Compound  Space group  Case  measured  Functional  Remark  Result
Fe3Si  Pm-3m  (111) surface, 4.1 Å film  -  DFT (PBE)  -  net moment 1.68 μB/atom
(0 1 0) ordered Ge0.5Sn0.5O2 surface  #65  10.0 Å thin film  -  DFT (PBEsol)  -  electron affinity 6.80 eV
InGa2P2As  I-4m2  S substituting for As, 1 in 5  -  DFT (PBE)  -  lattice constant a 4.052 Å; lattice constant c 17.34 Å; mean distance from the doped site to its 4 nearest neighbours 2.506 Å; change in volume per atom 0.484 %
(1 1 0) BiHfPd surface  #107  14.3 Å thin film  -  WC  -  density of states within about 0.2 eV of the Fermi level 0.717 states/eV per atom
Si4TiW  #22  -  -  PET-OMat-S (machine-learned potential)  -  bulk modulus 179 GPa
Ni2P  P-62m  -  -  DFT-LDA  -  density of states within about 0.4 eV of the Fermi level 0.556 states/eV per atom
β-lead(II) oxide  #57  nanosheet, 1L  -  HSEsol  -  electron affinity 1.84 eV
ordered Sb2Se1.5Te0.5S  #8  -  -  r2SCAN+D4  -  mean electron mass 0.57 m_e
CGe4Si4Sn  #8  -  -  DFT (PBE)  -  density 4.384 g/cm³; mean distance to the nearest neighbour 2.248 Å; lattice constant a 12.66 Å; lattice constant b 3.846 Å; lattice constant c 9.465 Å; β of the conventional cell 118.7 °
Au2P3  C2/m  C substituting for P (3-fold site), 1 in 18  -  DFT (r2SCAN)  -  substitution energy 1.74 eV
InGa3TeSe3  P3m1  Sb substituting for Se (site 2 of 3), 1 in 12  -  vdW-DF-cx  doubtful  net spin moment of the cell 0.333 μB; largest spin moment on one atom 0.152 μB
MoSi2C3  P3m1  neutral C vacancy (site 5 of 6), 48-atom cell, from the pure elements  -  DFT (PBEsol)  -  defect formation energy 0.23 eV
Cd5SeTe4  R3m  -  -  DFT (PBE)  -  hole mass (harmonic mean over directions) 0.168 m_e
rock-salt TiN  Fm-3m  neutral N interstitial, 32-atom cell  -  DFT (PBEsol)  -  largest shift of a host atom 0.643 Å
K2TiF6 (potassium fluorotitanate)  #164  -  volume 14.63 Å³/atom (diffraction)  AM05  -  volume 15.2 Å³/atom
GeHfO8Zr2  #6  neutral Li interstitial defect (Li(i)), 24 atoms/cell  -  DFT (PBEsol)  -  largest shift of a host atom 0.348 Å
B2 ruthenium aluminide  -  -  volume 13.39 Å³/atom (diffraction)  PET-MAD-S 1.6 (machine-learned potential)  -  volume 13.2 Å³/atom
In2PAs  R3m  (11-20) surface, 6.3 Å film  -  PBE+D3(BJ)  -  ionization energy 4.98 eV
ordered Cs0.25Rb0.75Br0.5I0.5  #107  -  -  PET-OMat-S (machine-learned potential)  -  shear modulus (Hill average) 4.69 GPa; Young's modulus (Hill average) 12.42 GPa; highest zone-centre vibration of the computed cell 84.32 cm⁻¹; energy of mixing from Cs2BrI and Rb2BrI in the P4/mmm structure 3.856 meV/atom; Poisson's ratio (Hill average) 0.325; longitudinal speed of sound in a polycrystal 2.149 km/s
ordered HfNI0.5Br0.5  -  S incorporated on the Br sublattice (S(Br)) in a sheet, on 1 of 4 sublattice sites  -  DFT (PBE)  -  lattice constant a 3.641 Å; height between the outermost atoms 6.924 Å; mean distance from the doped site to its 6 nearest neighbours 2.813 Å; change in area per atom -1.463 %
(11-20) AsGa2N surface  #160  5.4 Å thin film  -  DFT (PBEsol)  -  ionization energy 4.95 eV
Ge2O8SiW  #71  neutral Si-on-Ge antisite defect (Si(Ge)), 24 atoms/cell  -  DFT (PBEsol)  -  density of states within about 0.4 eV of the Fermi level 0.232 states/eV per atom
GaAl2N3  P3m1  neutral Al vacancy (site 1 of 4), 48-atom cell  -  DFT (PBEsol)  -  net spin moment of the cell 3 μB; largest spin moment on one atom 0.476 μB
(0 0 1) CoPW surface  #62  10.0 Å thin film  -  DFT-LDA  -  calculated band gap 0.00 eV